DFT results

compound & symmetry & system & method & remark & result & lab value \\
\hline
RbNa$_2$Cu$_3$P$_2$ & R-3m, #166 & - & PBEsol+D3(BJ) & - & volume 18.5 Å³ per atom & - \\
GaAl4P2As3 & R3m & +3.6% shear strain between [11-20] and [0001] & r²SCAN & - & hole mass (harmonic mean over directions) 0.267 m_e; energy relative to the unstrained cell 3.786 meV/atom; shear stress 1.537 GPa & - \\
HfTi$_2$SiC$_4$ & P3m1, #156 & - & GGA-PBEsol & - & energy of formation -0.16 eV per atom & - \\
LiSbO2 & P21/m & - & MACE-MPA-0+D3(BJ) (machine-learned potential) & doubtful: it relaxed to a cell whose proportions differ from the given one's by over 8% & bulk modulus 36 GPa & - \\
C$_{12}$H$_{12}$CrO$_6$ & R3, #146 & at 0.5 GPa & rVV10 & without LO-TO splitting & top optical phonon 3177 cm⁻¹ & - \\
MgNi$_2$B$_2$ & I4/mmm, #139 & - & r²SCAN & - & energy of formation -0.26 eV per atom & - \\
RbMgAuTe$_2$ & I-4m2, #119 & - & PBEsol+D3(BJ) & doubtful & hole mass (harmonic mean over directions) 0.824 m_e & - \\
Y$_2$Mn$_3$CoPb$_4$ & P-4m2, #115 & - & GGA-PBEsol & not the ground state; doubtful: two programs disagree under PBEsol & volume 21.0 Å³ per atom & - \\
TiCoGe & P6$_3$mc, #186 & - & r²SCAN & - & bulk modulus 165 GPa & - \\
Mg$_3$Y$_4$Ag & P4/mmm, #123 & -1% biaxial strain in the (110) plane & MS-B86bl & - & density of states within about 0.2 eV of the Fermi level 0.990 states/eV per atom & - \\
SrPbZrVO$_6$ & F-43m, #216 & - & TPSS & - & density of states within about 0.2 eV of the Fermi level 0.330 states/eV per atom; spin polarisation near the Fermi level 99.73 %; largest spin moment on one atom 0.917 μB & - \\
CdAt2 & R-3m & - & rVV10 & - & mean electron mass 0.10 electron masses & - \\
C$_{28}$H$_{14}$S$_2$ & P-1, #2 & - & r2SCAN+D3(BJ) & doubtful: the cell isn't fully relaxed & energy of formation -0.01 eV per atom & - \\
SnTaMoS$_6$ & P3m1, #156 & at 1.5 GPa & rev-vdW-DF2 & - & volume 19.1 Å³ per atom & - \\
1T-TiTe2 & P-3m1 & - & vdW-DF3-opt1 & - & volume 26.1 Å³ per atom & volume = 26.76 Å³/atom (diffraction) \\
Pb$_3$CdS$_4$ & P-43m, #215 & - & GGA-PBEsol & - & onset of strong absorption (10 per μm) 1.980 eV; reflectance at 589 nm 31.27 %; refractive index at 589 nm 3.371; extinction coefficient at 589 nm 0.716; refractive index at 193 nm 1.238; extinction coefficient at 193 nm 1.878 & - \\
Fe$_5$Ga & P4/mmm, #123 & - & optPBE-vdW & - & volume 12.1 Å³ per atom & - \\
ordered CoGa$_{0.8}$Al$_{0.2}$ & P4/mmm, #123 & -1.5% uniaxial strain along [110] & HSE & - & volume 11.3 Å³ per atom & - \\
Fe$_3$Co$_3$Ni$_4$ & P3m1, #156 & - & GGA-PBEsol & - & calculated band gap 0.00 eV & - \\
FeCr$_2$S$_4$ (iron chromium sulfide) & Fd-3m, #227 & - & optB86b-vdW & not the ground state & density of states within about 0.4 eV of the Fermi level 0.746 states/eV per atom; spin polarisation near the Fermi level -27.76 %; largest spin moment on one atom 2.983 μB & ordered moment = 4.2 μB (powder, for Fe, neutron diffraction) \\
C$_{12}$H$_{12}$N$_2$Po$_2$ & P-1, #2 & - & rVV10 & - & energy of formation -0.01 eV per atom & - \\
β-mercuric sulfide & - & +1.5% biaxial strain in the (001) plane & MACE-MPA-0 (machine-learned potential) & - & volume 27.3 Å³ per atom & unstrained HgS (F-43m): volume = 25.05 Å³/atom (diffraction) \\
K$_2$YBiS$_4$ & P2/m, #10 & - & PBE0 & - & calculated band gap 3.54 eV & - \\
Pt$_2$Te & P6$_3$/mmc, #194 & - & MS0 & - & energy of formation -0.25 eV per atom & - \\
Al$_2$Te$_3$ (aluminium telluride) & I4$_1$md, #109 & +1.2% uniaxial strain along [110] & revPBE0 & - & calculated smallest direct gap 3.315 eV & unstrained Al2Te3 (hexagonal, P63mc): band gap = 2.3 eV \\
ordered ZnS$_{0.2}$Te$_{0.8}$ & Imm2, #44 & - & GW (G₀W₀@r2SCAN) & - & calculated band gap 2.23 eV & - \\
CoCu7 & Fm-3m & - & rVV10 & not the ground state & volume 12.1 Å³ per atom & - \\
GeS$_2$ (germanium(IV) sulfide) & P4$_1$2$_1$2, #92 & - & r2SCAN-L & - & energy of formation -0.34 eV per atom & GeS2 (P21/c): formation enthalpy = -125 kJ/mol (at 298 K, by fluorine bomb calorimetry) \\
Hf$_4$Zr$_2$FeAs$_2$ & Amm2, #38 & -3% uniaxial strain along [010], other dimensions held & PBEsol+DMFT & - & calculated band gap 0.00 eV & - \\
ScSe$_3$ & Cmcm, #63 & +1.2% uniaxial strain along [010] & SOGGA & - & density of states within about 0.2 eV of the Fermi level 0.193 states/eV per atom & - \\
HfTaGe & I4/mmm, #139 & - & SCAN+rVV10 & - & calculated band gap 0.00 eV & - \\
Hf$_3$Sn$_2$ & P4/mbm, #127 & - & HSE & - & calculated band gap 0.00 eV & - \\